S4SnV (#74) | DFT-PBE (remark: without LO-TO splitting) | highest phonon wavenumber at q = 0 (without LO–TO splitting): 320 cm⁻¹
Ge2SSe, sheet | DFT-r2SCAN (remark: doubtful) | effective mass of electrons: 0.17 m₀
SiC7 (P-43m), +2.4% biaxial strain in the (001) plane | DFT-PBEsol (remark: without LO-TO splitting) | highest phonon wavenumber at q = 0 (without LO–TO splitting): 1182 cm⁻¹
SiO2 (P6222), +0.5% uniaxial strain along [0001] | DFT-PBE | volume: 14.0 Å³/atom; vs experiment: unstrained SiO2 (P6222): volume 13.23 Å³/atom (diffraction)
C2N4Nb3Ta3 (#8) | PET-OMat-S (machine-learned potential) | volume: 11.0 Å³/atom
Zn2PBr (R3m) | PET-MAD-S 1.6+D3(BJ) (machine-learned potential) | lowest optical phonon frequency at Γ (imaginary shown as negative): 56.39 cm⁻¹
alpha-copper indium diselenide, ε_biax = +3% in the (001) plane | DFT-PBEsol | unit-cell parameter a: 5.940 Å | length of lattice vector c: 11.14 Å | ρ_calc: 5.684 g cm⁻³ | nearest-neighbor distance averaged over all atoms: 2.469 Å | min. In–1NN distance: 2.635 Å | longest In bond length in the first coordination shell: 2.635 Å; vs experiment: unstrained CuInSe2 (chalcopyrite, I-42d): a = 5.789, c = 11.612 Å (298 K), density 5.77 g/cm³
Cd5Mg3O8 (#6) | MACE-MPA-0 (machine-learned potential) | lowest optical phonon frequency at Γ (imaginary shown as negative): 52.65 cm⁻¹
Ca3Pb (#221) | DFT-PBEsol | unit-cell parameter a: 4.992 Å | ρ_calc: 4.369 g cm⁻³ | nearest-neighbor distance averaged over all atoms: 3.530 Å | min. Pb–1NN distance: 3.530 Å | longest Pb bond length in the first coordination shell: 3.530 Å
thallium metavanadate (TlVO3) (#57) | DFT-HSE06 | calculated lowest direct bandgap: 4.016 eV
Ba2O6SnZr (#123), ε_biax = +3.6% in the (110) plane | DFT-PBEsol | ε⊥ (normal to the (110) plane): -1.839 %
CsCl-type cesium auride | B3LYP | calculated lowest direct bandgap: 2.651 eV
HfN2Ti (#123) | DFT-PBE | volume: 10.8 Å³/atom
CaCuP (#194) | DFT-PBEsol | lowest optical phonon frequency at Γ (imaginary shown as negative): 102.6 cm⁻¹
CCrTaTi (#164), under 15 GPa | DFT-r2SCAN | volume: 12.4 Å³/atom
HfSn2SiO8 (Cmm2) | DFT-PBEsol | longest Si bond length in the first coordination shell: 1.831 Å
SnTi2Zn (#47) | PET-OMat-S (machine-learned potential) | heat of formation: -0.25 eV/atom
Si4TaTi2Zr (#47), under 16 GPa | DFT-PBEsol | unit-cell parameter a: 3.554 Å | unit cell dimension b: 4.236 Å | length of lattice vector c: 7.441 Å | ρ_calc: 7.120 g cm⁻³ | nearest-neighbor distance averaged over all atoms: 2.541 Å | ⟨d⟩ from the Zr site to its 12 NNs: 2.760 Å
CaF4Ge (#129) | PET-MAD-S 1.6+D3(BJ) (machine-learned potential) | heat of formation: -3.17 eV/atom
Al7Co4Rh (#47) | DFT-PBE | D(E) averaged from about 0.4 eV below to about 0.4 eV above EF: 0.643 states/eV per atom
zinc aluminate spinel (#227) | HSE06@PBE | calculated lowest direct bandgap: 5.685 eV
Si4Ta3Zr (#25) | DFT-r2SCAN (remark: doubtful: it includes the strain energy of another functional's geometry) | heat of formation: -0.28 eV/atom
SiSn (#51) | rSCAN (remark: doubtful: it includes the strain energy of another functional's geometry) | heat of formation: 0.17 eV/atom
CoFeNiPt (#47) | PET-OMat-S (machine-learned potential) | heat of formation: -0.15 eV/atom
AsBiS3, isolated sheet, in the BiSbS3 lattice | PBE+D3(BJ) | electron affinity: 5.03 eV
ZnTiBi2 (P3m1), +1.2% biaxial strain in the (0001) plane | DFT-PBE | calculated lowest direct bandgap: 0.692 eV
α-silicon nitride (#159), +3% biaxial strain parallel to (0001), zero out-of-plane strain | GFN1-xTB (tight binding) (remark: doubtful) | harmonic average of the effective mass of holes over crystal directions: 2.668 m₀
CaO6SnZr2 (#123) | DFT-PBEsol (remark: doubtful) | harmonic average of the effective mass of holes over crystal directions: 1.525 m₀
GeSi6 (#160), ε_biax = -1% in the (0001) plane | DFT-PBEsol | calculated lowest direct bandgap: 1.393 eV
CoFe6Ni5 (#123) | MACE-MPA-0 (machine-learned potential) | elastic tensor component C44: 110.3 GPa
AlN2Sc (#156), in the InAlN2 lattice | GW (G₀W₀@PBE) | calculated electronic band gap: 4.34 eV
BrClCs2I4Sn (#107) | DFT-PBEsol | volume: 40.3 Å³/atom